Compound & Symmetry & Case & Method & Remark & Highest zone-center phonon frequency [cm⁻¹] & lab value \\
\hline
NbVCo3Cu3 & P-4m2 & - & SevenNet-l3i5 (machine-learned potential) & without LO-TO splitting & 265 & - \\
SnSi4C5 & R3m & - & PET-OMat-S (machine-learned potential) & without LO-TO splitting & 909 & - \\
SnSi3 & P3m1 & +3.6% strain along [1-100], no Poisson relaxation & r2SCAN & without LO-TO splitting & 455 & - \\
Ta2Zr3CN4 & Amm2 & - & PET-OMat-S (machine-learned potential) & without LO-TO splitting & 572 & - \\
CuRhAl2 & P4/mmm & - & PET-OMat-S (machine-learned potential) & without LO-TO splitting & 320 & - \\
FePd & C2/m & - & PBE & without LO-TO splitting & 264 & - \\
V3CB2 & Amm2 & - & PET-OMAD-S (machine-learned potential) & without LO-TO splitting & 1119 & - \\
Pb3Zr2TiO9 & Amm2 & - & SevenNet-0 (machine-learned potential) & without LO-TO splitting & 744 & - \\
CdI2-type SnSe2 & - & biaxially strained by +1% in the (0001) plane & PBE+D3(BJ) & without LO-TO splitting & 236 & - \\
Hg4SSeTe2 & P-42m & - & PBEsol & without LO-TO splitting & 226 & - \\
cubic double perovskite Ba2MgWO6 & - & under uniaxial strain of -3% in the [001] direction & MACE-MPA-0 (machine-learned potential) & without LO-TO splitting & 789 & unstrained Ba2MgWO6 (Fm-3m): highest zone-centre phonon = 812 cm⁻¹ (powder, Raman) \\
Li2ScTaRh4 & R-3m & - & PET-OMat-S (machine-learned potential) & without LO-TO splitting & 416 & - \\
BaHfS3 & P3m1 & - & PBE & without LO-TO splitting & 359 & - \\
zinc-blende SiGe & F-43m & under +1.8% shear between [110] and [001] & r2SCAN & without LO-TO splitting & 418 & Si0.5Ge0.5 (diamond-type random alloy, Fd-3m): highest zone-centre phonon = 490 cm⁻¹ (film, 300 K, Raman scattering) \\
VSiC2 & P63mc & - & PET-OMat-S (machine-learned potential) & without LO-TO splitting & 753 & - \\
Zr2WAlN4 & Cm & - & PET-OMAD-S (machine-learned potential) & without LO-TO splitting & 664 & - \\
GaAlAsSb & R3m & under +6.75% shear between [0001] and [1-100] & PET-OMat-S+D3(BJ) (machine-learned potential) & without LO-TO splitting & 360 & - \\
K3TaNb2O9 & Cmmm & - & MACE-MPA-0 (machine-learned potential) & without LO-TO splitting & 825 & - \\
zinc-blende MgTe & - & - & PBE & without LO-TO splitting & 248 & MgTe (phase not stated): zone-centre TO phonon = 235 cm⁻¹ (300 K, Raman spectroscopy) \\
CuPt-ordered Ga2PAs & - & under uniaxial strain of +0.5% in the [11-20] direction & MACE-MPA-0+D3(BJ) (machine-learned potential) & without LO-TO splitting & 347 & - \\
Pb2SnTiO6 & P4/mmm & - & SevenNet-l3i5 (machine-learned potential) & without LO-TO splitting & 702 & - \\
SnBi2Sb2Te7 & P-3m1 & at 1 gigapascals & PBE+D3(BJ) & without LO-TO splitting & 167 & - \\
MgZn & Pmma & - & BLYP & without LO-TO splitting & 252 & - \\
SnO2 & P6222 & - & PBEsol & without LO-TO splitting & 880 & SnO2 (rutile, P42/mnm): highest zone-centre phonon = 776 cm⁻¹ (B2g Raman) \\
Re3P & I-42m & - & MACE-MPA-0 (machine-learned potential) & without LO-TO splitting & 453 & - \\
LaYAl2O6 & Imm2 & - & PBE & without LO-TO splitting & 722 & - \\
CoNiAs2 & P-3m1 & -0.8% uniaxial strain along [11-20] & PET-MAD-S 1.6 (machine-learned potential) & without LO-TO splitting & 308 & - \\
Ba2TiPbO6 & P4/mmm & - & MACE-MPA-0 (machine-learned potential) & without LO-TO splitting & 643 & - \\
Ca3NF3 & Pm-3m & - & PBEsol & without LO-TO splitting & 366 & - \\
BaFe2HfO6 & P4/mmm & - & MACE-MPA-0 (machine-learned potential) & without LO-TO splitting & 640 & - \\
AuCu3As2 & P-4m2 & - & MACE-MPA-0 (machine-learned potential) & without LO-TO splitting & 169 & - \\
Al3PNSb & P3m1 & - & PET-OMat-S (machine-learned potential) & without LO-TO splitting & 684 & - \\